[HISS] rhombohedral GaPt2PdSc4 in R-3m, [0001] axis strained uniaxially by +1.5%: calculated bandgap energy = 0.00 eV
[DD-RSH-CAM] tetragonal YLiO2 in P4/nmm: calculated bandgap energy = 4.29 eV
[GLLB-SC] cubic Li6PO5I in F-43m, biaxially strained by +2% in the (001) plane: calculated bandgap energy = 8.77 eV
[GW (G0W0 from HSE06)] rhombohedral WTl6O12 in R-3: calculated bandgap energy = 1.26 eV
[HSE06] CaMg2CdTe3Se in Fmm2: calculated bandgap energy = 1.07 eV
[LDA] trigonal Ge3SSe3Te2 in P3m1, biaxially strained by -3.6% in the (0001) plane: calculated bandgap energy = 0.00 eV
[PBEsol] rhombohedral Ag6AsPS6 in R3, under 1 GPa pressure: calculated bandgap energy = 0.77 eV
[r2SCAN] monoclinic CuCo3Se4S4 in C2/m, under +3% shear between [010] and [100]: calculated bandgap energy = 0.00 eV
[BLYP] orthorhombic HfGe in Immm: calculated bandgap energy = 0.00 eV; vs lab value: HfGe (Pnma): band gap = 0 eV (metallic, no gap)
[HSE03] trigonal Sn6Se5Te in P-3m1, lattice fixed to that of Pb6Se5Te: calculated bandgap energy = 0.00 eV
[HSE06+D3(BJ)] orthorhombic TaSe5 in Cmcm, under 1.5 GPa pressure: calculated bandgap energy = 0.00 eV
[HSE03] tetragonal AlZnCo2Rh2Ti2 in P4mm: calculated bandgap energy = 0.00 eV
[rVV10] C4H5N2O3P in P21/c, at 1 GPa: calculated bandgap energy = 2.27 eV
[r2SCAN+SOC] cubic RuTiSr2O6 in Fm-3m: calculated bandgap energy = 0.00 eV
[r2SCAN] cubic NbScSr2O6 in Fm-3m: calculated bandgap energy = 3.26 eV
[HSE06] monoclinic SnTiZrPb3O9 in Cm, biaxially strained by -0.5% in the (010) plane: calculated bandgap energy = 3.68 eV
[HSE06] monoclinic CdAg2GeSSe3 in Cm: calculated bandgap energy = 1.07 eV
[LDA] monoclinic TaPd3TeSe7 in Pm, [001] axis strained uniaxially by +2.4%: calculated bandgap energy = 0.00 eV
[HSE06] antifluorite ReK2Cl6 in Fm-3m, [001] axis strained uniaxially by -1.5% (remark: not the ground state): calculated bandgap energy = 2.81 eV
[r2SCAN] trigonal Ge4Si7C in P3m1, biaxially strained by +0.75% in the (0001) plane: calculated bandgap energy = 0.00 eV
[HSE12s] trigonal Al2GaN2As in P3m1, biaxially strained by +1.5% in the (10-10) plane: calculated bandgap energy = 0.00 eV
[PBEsol] MoGeO4 in I41md: calculated bandgap energy = 0.00 eV
[PBEsol+SOC] cubic Mn2W in Fd-3m: calculated bandgap energy = 0.00 eV
[HISS] Kr in Im-3m, at 4 GPa: calculated bandgap energy = 9.61 eV; vs lab value: Kr (solid) at ambient pressure: band gap = 11.6 eV (ionization to conduction band bottom)